Simulation summary

| Compound | Symmetry | Case | Method | Remark | Calculated band-gap energy [eV] | observed |
|---|---|---|---|---|---|---|
| Cd2TeS | P-4m2 | - | DD-r²SCANH with spin-orbit coupling | - | 1.50 | - |
| Mg4ZnO5 | I4/m | - | vdW-DF3-opt2 | - | 3.32 | - |
| LaYO2(O2) | Cm | start: r²SCAN | GW (G0W0@r²SCAN) | - | 6.15 | - |
| PmTiO3Cl | C2/m | - | hybrid DFT (HSE06) | 4f levels left out | 5.05 | - |
| Ca3MoO6 | R-3 | - | hybrid DFT (HSE06) | - | 4.11 | - |
| beta-tantalum oxynitride | - | - | DD-r²SCANH with spin-orbit coupling | - | 3.22 | band gap = 2.4 eV (powder, diffuse reflectance) |
| Ca2TeCl2 | P-3m1 | - | hybrid DFT (HSE06) | - | 3.58 | - |
| sulvanite-type copper niobium sulfide | - | - | hybrid DFT (HSE06) | - | 2.63 | - |
| MgGa2PbAs4 | I-42m | - | hybrid DFT (HSE06) | - | 0.72 | - |
| ZnGa2GeN4 | Pmn21 | - | G0W0 with spin-orbit coupling | - | 3.48 | ZnGa2GeN4 (alloy, P63mc): band gap = 3.02 eV |
| Ga2TeS2 | I41md | - | DD-r²SCANH with spin-orbit coupling | - | 3.39 | - |
| Co3AlSi5 | Imm2 | - | DFT (r2SCAN) | - | 0.00 | - |
| clinopyroxene NaGe2VO6 | - | - | hybrid DFT (HSE06) | - | 3.35 | - |
| Y4O4S3 | Amm2 | - | DD-RSH-CAM with spin-orbit coupling | - | 3.58 | - |
| indium bismuthide | P63mc | - | HSE06+D3 | - | 0.00 | - |
| K2Si4O9 | P63/m | - | DFT (r2SCAN) | - | 5.58 | - |
| Pb3GeS4 | I4/mmm | - | hybrid DFT (HSE06) | - | 0.50 | - |
| Ni3TeSe | R3 | - | r²SCAN+rVV10 | - | 0.00 | - |
| ErSiO | R-3m | start: r²SCAN | GW (G0W0@r²SCAN) | 4f levels left out | 1.41 | - |
| potassium hexafluoroaluminate | Fm-3m | - | DD-RSH-CAM | - | 13.53 | - |
| BaY2Te4 | Pnma | - | hybrid DFT (HSE06) | - | 1.41 | - |
| thallium(III) arsenate | I41/a | - | r²SCAN+rVV10 | - | 0.67 | - |
| Mg6SiO8 | Fm-3m | - | r²SCANh | - | 6.82 | - |
| BaBeSiO4 | Cm | - | hybrid DFT (HSE06) | - | 6.32 | - |